Computed values

Formula & Symmetry & Case & Functional & Computed smallest direct gap [eV] & lab value \\
\hline
Hf$_{2}$PtS$_{8}$Sn & P2/m & - & HSE06@PBE & 1.578 & - \\
zinc-blende beryllia & - & - & GW (G₀W₀@PBE) & 10.09 & BeO (P63mc): band gap = 10.6 eV \\
ordered W$_{0.5}$Mo$_{0.5}$Te$_{2}$ & P$\bar{6}$m2 & (0001) plane strained biaxially by +0.5% & rev-vdW-DF2 & 0.885 & - \\
ordered Ge$_{0.125}$Si$_{0.875}$ & Pm & +1.2% strain applied along the [001] axis & B3PW91 & 1.599 & - \\
ordered Cd$_{0.75}$Zn$_{0.25}$S & P$\bar{4}$3m & +4.5% shear deformation between [001] and [110] & HSE06@PBE & 2.210 & - \\
CsTlF3 & Fm-3m & -1% biaxial strain in the (001) plane & HSE06@PBE & 3.234 & - \\
SiO2 & P6222 & at 6 GPa & vdW-DF-cx & 6.039 & SiO2 (P42/mnm) at ambient pressure: optical gap = 8.75 eV (single crystal, 290 K, optical absorption threshold) \\
ordered SnS$_{1.5}$Se$_{0.5}$ & P3m1 & under 2 GPa & r2SCAN+D3(BJ) & 1.419 & - \\
zirconium oxide & C2/m & - & HSE03 & 5.952 & ZrO2 (monoclinic, P21/c): smallest direct gap = 5.3 eV (electron energy loss spectroscopy) \\
altaite (lead(II) telluride) & - & - & hybrid DFT (HSE06) & 1.225 & smallest direct gap = 0.32 eV (rocksalt, 300 K, direct) \\
PbSnO2 & Cmc21 & - & rVV10 & 1.643 & - \\
BaF$_{8}$PbSn$_{2}$ & - & two-dimensional crystal, under an in-plane biaxial strain of +1.5% & PBE+D3(BJ) & 4.366 & - \\
ordered W$_{0.25}$Mo$_{0.75}$Se$_{1.5}$Te$_{0.5}$ & P3m1 & -2% strain applied along the [1$\bar{1}$00] axis & rev-vdW-DF2 & 1.115 & - \\
AlB$_{2}$N$_{3}$ & Cmcm & under 2 GPa & HSE06@PBE & 4.221 & - \\
ordered Ge$_{1.5}$Si$_{1.5}$N$_{4}$ & Pm & (010) plane strained biaxially by +1% & HSE06@PBE & 4.672 & - \\
ordered InGa$_{0.5}$Al$_{0.5}$O$_{3}$ & P$\bar{6}$m2 & (11$\bar{2}$0) plane strained biaxially by +1% & WC & 2.006 & - \\
tungsten disulphide & P6$_{3}$/mmc & in the unit cell of WSe$_{2}$ & r2SCAN+rVV10 & 1.473 & unstrained WS2 (P63/mmc): smallest direct gap = 2.0 eV (300 K, A exciton transition energy, exciton binding not added) \\
In3GaP4 & P3m1 & - & HSE06@PBE & 1.126 & In0.75Ga0.25P (P63mc): band gap = 1.6 eV (nanostructure, 10 K, photoluminescence assigned to band-to-band emission) \\
GeO$_{4}$Ti & Pmmm & ε = +2% along [100], all other strain components zero & GLLB-SC & 2.969 & - \\
MgO$_{4}$Sn$_{3}$ & Amm2 & (001) plane strained biaxially by +1.6% & DFT (PBE) & 1.966 & - \\
sulfuric anhydride & R$\bar{3}$c & - & PBEsol+SOC & 1.584 & - \\
BaBiKO$_{6}$Ti & F$\bar{4}$3m & under 12 GPa & PBE0 & 3.229 & - \\
3C-SiC & F-43m & - & DFT-LDA & 4.537 & smallest direct gap = 6.0 eV (3C, 298 K) \\
Bi$_3$AlO$_6$ & R3, no. 146 & - & PBE0@PBE & 4.288 & - \\